Computed values

Compound; Symmetry; Theory; Volume per atom [Å³/atom]; experimental value
zinc-blende HgSe; -; PBEsol; 29.0; volume = 28.07 Å³/atom (diffraction)
Zn3CdSe4; P-43m; PET-OMAD-S (machine-learned potential); 23.7; -